Simulation summary

[hybrid DFT (HSE06)] orthorhombic CaTa3ON5 (Iba2) (remark: without LO-TO splitting): highest Γ-point phonon frequency = 920 cm⁻¹
[DFT (r2SCAN)] orthorhombic ordered Ba0.75Sr0.25ZrO3 (Cmcm) (remark: without LO-TO splitting): highest Γ-point phonon frequency = 798 cm⁻¹
[r2SCANh] Li2CaSn2Te4 (R3m) (remark: without LO-TO splitting): highest Γ-point phonon frequency = 314 cm⁻¹
[DFT (r2SCAN)] Na8Li(CN2)3(N3)3 (R3m) (remark: without LO-TO splitting): highest Γ-point phonon frequency = 2114 cm⁻¹
[DFT (r2SCAN)] rhombohedral Na4LiAgAl2F12 (R3) (remark: without LO-TO splitting): highest Γ-point phonon frequency = 669 cm⁻¹
[DFT (r2SCAN)] orthorhombic Mg2GaAlO5 (Ima2) (remark: without LO-TO splitting): highest Γ-point phonon frequency = 787 cm⁻¹
[DFT (r2SCAN)] Zn2SiO4 (Fd-3m) (remark: without LO-TO splitting): highest Γ-point phonon frequency = 829 cm⁻¹
[r2SCANh] KHI2 (Pnnm) (remark: without LO-TO splitting): highest Γ-point phonon frequency = 840 cm⁻¹
[hybrid DFT (HSE06)] tetragonal LiBTe2 (I-42d) (remark: without LO-TO splitting): highest Γ-point phonon frequency = 564 cm⁻¹
[PBE0] triclinic Ba4Ca2Si6O12(CN2)3N2 (P-1) (remark: without LO-TO splitting): highest Γ-point phonon frequency = 2118 cm⁻¹
[r2SCANh] tetragonal PbBiZrNbO7 (P4_1) (remark: without LO-TO splitting): highest Γ-point phonon frequency = 848 cm⁻¹
[DFT (r2SCAN)] hexagonal SiO2 (P-62c) (remark: without LO-TO splitting): highest Γ-point phonon frequency = 1274 cm⁻¹ [experiment: SiO2 (rutile (stishovite), P42/mnm): highest zone-centre phonon = 967 cm⁻¹ (Raman scattering)]